Computed values

CuNiSnSe4 [Imma] was studied in MACE-MPA-0 (machine-learned potential), where its formation energy equals -0.26 eV per atom.
MnCo2Ga3 [P4/mmm] was studied in PET-OMat-S (machine-learned potential), where its shear modulus (Hill average) equals 65.91 GPa, its Young's modulus (Hill average) equals 171.4 GPa, its elastic constant C11 equals 238.5 GPa, its elastic constant C12 equals 82.64 GPa, its elastic constant C13 equals 120.5 GPa and its elastic constant C33 equals 168.4 GPa.
Within r2SCAN, MoFeIr2 [P4/mmm] (uniaxially strained by +2.4% along [001]) is found to have a volume of 13.6 Å³ per atom.
Within PBEsol+DMFT, Hf2Rh2Zn [Immm] (fixed Hf2Co2Zn cell) is found to have a largest lasting moment of a d shell in the paramagnet of 0.000 μB, a largest instantaneous moment of a d shell of 1.176 μB and a mass enhancement of the quasiparticles of 1.017.
CuAlSSe [P1] (P1 order with 58% unlike pairs) was studied in r2SCAN, where its formation energy equals -0.86 eV per atom.
Within PBEsol, In2BiSb [P-4m2] is found to have a bulk modulus of 39 GPa.
alpha-Ti3Au [Pm-3m] was studied in r2SCAN, where its volume equals 16.7 Å³ per atom. Experimentally, it has a volume of 17.83 Å³/atom (diffraction).
Ag4Cl2IBr [Ama2] was studied in PET-MAD-S 1.6 (machine-learned potential), where its volume equals 28.8 Å³ per atom.
C6H18Cr2N12 [R-3] (uniaxially strained by -0.8% along [1-100]) was studied in r2SCAN0, where its largest spin moment on one atom equals 2.740 μB.
Within r2SCAN, Ba2La2O5 [P21/c] (remark: doubtful) is found to have a hole mass (harmonic mean over directions) of 3.990 m_e.
Within PBEsol, RhPtAg2Al4 [P4mm] is found to have a volume of 14.8 Å³ per atom.
CH3SiNO [Pnma] (at 6 GPa) was studied in rVV10, where its volume equals 9.5 Å³ per atom.
Within r2SCAN, L12 VRh3 (+1.6% biaxial strain parallel to (001)) (remark: doubtful: the average over energy may be far from the value at the Fermi level itself, and can even change the other way) is found to have a density of states within about 0.2 eV of the Fermi level of 0.579 states/eV per atom.
Sc3O [P6_322] was studied in LDA, where its density of states within about 0.2 eV of the Fermi level equals 1.472 states/eV per atom.
Within HSE06, MnS2 (manganese disulphide) [R-3m] is found to have a largest spin moment on one atom of 3.371 μB. In experiments on MnS2 (pyrite, Pa-3), the ordered moment is 5 μB (for Mn).
Within PET-OMat-S (machine-learned potential), Ir2Co8NiPt [C2] is found to have a formation energy of 0.02 eV per atom.